Calculated properties

r²SCAN+D3(BJ) predicts that HfSSe [P3m1] (at 4 GPa) has a volume of 21.7 Å³ per atom.
DFT-r2SCAN gives sodium indate [R3m, No. 160] a volume of 12.7 Å³ per atom.
PET-OMat-S (machine-learned potential) predicts that LiGeNO [R3m, No. 160] has a volume of 11.0 Å³ per atom.
DFT-PBEsol predicts that ordered NaInS1.5Se0.5 [C2, No. 5] has a volume of 27.0 Å³ per atom.
DFT-PBEsol gives metacinnabar (mercury sulfide) a volume of 25.4 Å³ per atom. Experiment gives HgS (F-43m) a volume of 25.05 Å³/atom (diffraction).
SevenNet-0 (machine-learned potential) predicts that GaAl2N3 [P-3m1, No. 164] (at 8 GPa) has a volume of 8.4 Å³ per atom.
DFT-HSE06 gives Pd2AuSn2 [P3m1, No. 156] a volume of 19.4 Å³ per atom.
PET-OMat-S+D3(BJ) (machine-learned potential) gives 2H β-gallium selenide a volume of 24.6 Å³ per atom. Experiment gives it a volume of 24.24 Å³/atom (diffraction).
SOGGA11 gives MgSc2In [C2/m] a volume of 24.1 Å³ per atom.
r²SCAN-L predicts that ZrTe [P4/nmm] (remark: doubtful: it relaxed to a cell whose proportions differ from the given one's by over 8%) has a volume of 26.5 Å³ per atom. In experiments on ZrTe (P-6m2), the volume is 23.68 Å³/atom (diffraction).
DFT (LDA) predicts that trigonal BaSi2 [P-3m1] (at 2 GPa) has a volume of 23.2 Å³ per atom. Experiment gives BaSi2 (P-3m1) at ambient pressure a volume of 25.20 Å³/atom (diffraction).
mBEEF gives LaScSe2 [R3m, No. 160] a volume of 24.5 Å³ per atom.